Calculated properties

HSE06 run on triclinic V₂₅O₃₂ (P1, No. 1) finished: calculated minimum direct energy gap = 1.19 eV
r2SCAN run on monoclinic Li₃IrF₇ (Cm, No. 8) finished: calculated minimum direct energy gap = 0.50 eV
HSE06 run on NiMn3Cr2(PO4)6 (P1) finished: calculated minimum direct energy gap = 2.04 eV
HSE06 run on AgGeF6 (C2/m) finished: calculated minimum direct energy gap = 2.55 eV
HSE06 run on trigonal BaTbPuO₆ (P3̄1c, No. 163) (remark: 4f levels left out) finished: calculated minimum direct energy gap = 3.28 eV
r2SCAN+rVV10 run on GeP (Cmc21) finished: calculated minimum direct energy gap = 1.35 eV [observed: GeP (C2/m): band gap 0.9 eV]
HSE06 run on monoclinic BiAsN (Cm, No. 8) finished: calculated minimum direct energy gap = 1.09 eV, calculated band gap with SOC = 0.50 eV, calculated smallest direct gap including spin–orbit coupling (SOC) = 0.64 eV
HSE06 run on monoclinic RbMnHP₃O₁₀ (C2/c, No. 15) finished: calculated minimum direct energy gap = 2.63 eV
r2SCAN run on triclinic CuSn(BO₃)₂ (P1̄, No. 2) finished: calculated minimum direct energy gap = 1.40 eV, calculated band gap with SOC = 1.35 eV
HSE06 run on Mg2CdBr6·12H2O (R-3) finished: calculated minimum direct energy gap = 4.91 eV, calculated band gap with SOC = 4.80 eV
r2SCAN+rVV10 run on ZrTe2Br5 (C2/m) finished: calculated minimum direct energy gap = 1.20 eV, calculated band gap with SOC = 1.09 eV
HSE06 run on AlNS2Cl6 (P21/m) finished: calculated minimum direct energy gap = 2.83 eV, calculated band gap with SOC = 2.82 eV
r2SCAN+rVV10 run on Sr4BiSbBr2 (P2/m) finished: calculated minimum direct energy gap = 1.10 eV, calculated band gap with SOC = 0.74 eV
r2SCAN+rVV10 run on RbMgHgBr5 (C2/c) finished: calculated minimum direct energy gap = 2.64 eV, calculated band gap with SOC = 2.54 eV
r2SCAN run on orthorhombic Cm₂O₂(CO₃) (Cmcm, No. 63) finished: calculated minimum direct energy gap = 3.53 eV
r2SCAN+rVV10 run on monoclinic ordered BCl₂I (Pm, No. 6) finished: calculated minimum direct energy gap = 3.54 eV, calculated band gap with SOC = 3.14 eV
HSE06 run on rhombohedral BiSbTeSe₂ (R3m, No. 160) finished: calculated minimum direct energy gap = 0.73 eV, calculated band gap with SOC = 0.08 eV, calculated smallest direct gap including spin–orbit coupling (SOC) = 0.08 eV [observed: BiSbTeSe2 (alloy, R-3m): band gap 0.26 eV (5 K, onset of infrared transmittance); BiSbTeSe2 (tetradymite solid solution, R-3m): band gap 0.3 eV (77 K, scanning tunneling spectroscopy)]
HSE06 run on cubic Rb₂KLuBr₆ (Fm3̄m, No. 225) finished: calculated minimum direct energy gap = 5.22 eV, calculated band gap with SOC = 5.13 eV
HSE06 run on monoclinic KNaFe₂Cl₈ (C2/m, No. 12) finished: calculated minimum direct energy gap = 3.71 eV
HSE06 run on monoclinic C₈H₈O₆Zn (C2/c, No. 15) finished: calculated minimum direct energy gap = 4.50 eV, calculated band gap with SOC = 4.50 eV
HSE06 run on tetragonal Ca₂AsH (P4/nmm, No. 129) finished: calculated minimum direct energy gap = 2.21 eV, calculated band gap with SOC = 1.46 eV
HSE06 run on triclinic HgAl₂Te₃S (P1, No. 1) finished: calculated minimum direct energy gap = 2.06 eV, calculated band gap with SOC = 1.84 eV, calculated smallest direct gap including spin–orbit coupling (SOC) = 1.84 eV
HSE06 run on monoclinic C₂₀H₁₅AuN₂Sn (C2/c, No. 15) finished: calculated minimum direct energy gap = 4.88 eV, calculated band gap with SOC = 4.77 eV, calculated smallest direct gap including spin–orbit coupling (SOC) = 4.80 eV
HSE06 run on Li4FeTaO6 (C2) finished: calculated minimum direct energy gap = 3.93 eV, calculated band gap with SOC = 3.85 eV